## Ni8N [Fm-3m], +1.5% uniaxial strain along [001]
MACE-MPA-0 (machine-learned potential) results
cell volume per atom: 10.4 Å³ per atom

## Ge10Sn3SiC2 [Cm], +2.4% uniaxial strain along [010]
SevenNet-l3i5 (machine-learned potential) results
cell volume per atom: 22.6 Å³ per atom

## Ge (germanium) [P4₃2₁2], biaxial ε∥ = +1%, (001) plane
r2SCAN+rVV10 results
cell volume per atom: 21.0 Å³ per atom
lab value: unstrained Ge (P43212): volume 20.45 Å³/atom (diffraction)

## Ti₄O₅ [I4/m], biaxial ε∥ = -2%, (001) plane
HSE12s results
cell volume per atom: 9.5 Å³ per atom

## Sn₅Ba [P6/mmm]
DFT (PBEsol) results
cell volume per atom: 29.0 Å³ per atom

## AuUSb₂ [P4/nmm], biaxial ε∥ = +2%, (001) plane
DFT (PBEsol) results
cell volume per atom: 23.2 Å³ per atom

## MgTiCdGa [Pmmm], -0.5% biaxial strain in the (010) plane
MACE-MPA-0 (machine-learned potential) results
cell volume per atom: 17.9 Å³ per atom

## Nb₂TaTi₃GeSi₂ [Amm2]
r2SCAN meta-GGA results
cell volume per atom: 16.0 Å³ per atom

## Sn₃Y [Cmcm], P = 2 GPa
DFT-LDA results
cell volume per atom: 24.3 Å³ per atom

## MgCa₄Te₅ [R3̄m], P = 6 GPa
r2SCAN meta-GGA results
cell volume per atom: 27.9 Å³ per atom

## Co₂B (dicobalt boride) [P6₃/mmc]
MACE-MPA-0 (machine-learned potential) results
cell volume per atom: 9.1 Å³ per atom
lab value: Co2B (I4/mcm): volume 8.85 Å³/atom (diffraction)

## BiIn₂Te [R3̄m]
rMS-RPBEl results
cell volume per atom: 30.3 Å³ per atom

## double perovskite WCoBa₂O₆
r2SCAN meta-GGA results
cell volume per atom: 13.2 Å³ per atom
lab value: volume 13.33 Å³/atom (diffraction)

## In₃Cu₁₂Fe [P4/mmm], +1.5% strain applied along the [100] axis
SevenNet-l3i5 (machine-learned potential) results
cell volume per atom: 13.8 Å³ per atom

## TiSnO₃ [Amm2]
r2SCAN meta-GGA results
cell volume per atom: 12.7 Å³ per atom

## MgLa3O [Pmmm]
HSE06 hybrid DFT results
cell volume per atom: 27.6 Å³ per atom

## Al₂In₄NAs₅ [P3m1], P = 1.5 GPa
r2SCAN meta-GGA results
cell volume per atom: 23.7 Å³ per atom

## Sn₂MgPbTe₄ [Cmmm]
DFT (PBEsol) results
cell volume per atom: 30.3 Å³ per atom

## Cs₃AsS₄ (cesium tetrathioarsenate) [I4̄3m]
r2SCAN meta-GGA results
cell volume per atom: 36.9 Å³ per atom

## ZnNa₄P₂ [R3̄m]
MACE-MPA-0 (machine-learned potential) results
cell volume per atom: 25.0 Å³ per atom

## TiSnH₆ [Fm3̄m]
optB86b-vdW results
cell volume per atom: 13.5 Å³ per atom

## Ag₂BaAs₂ [I4/mmm], P = 4 GPa
DFT (PBEsol) results
cell volume per atom: 21.5 Å³ per atom
lab value: Ag2BaAs2 (I4/mmm) at ambient pressure: volume 23.02 Å³/atom (295 K, diffraction)

## RuMo₂Nb₃ [Cmmm], biaxial ε∥ = +1.5%, (001) plane
r2SCAN meta-GGA results
cell volume per atom: 16.7 Å³ per atom

## HgMn₅ [Cmmm]
DFT (PBEsol) results
cell volume per atom: 12.3 Å³ per atom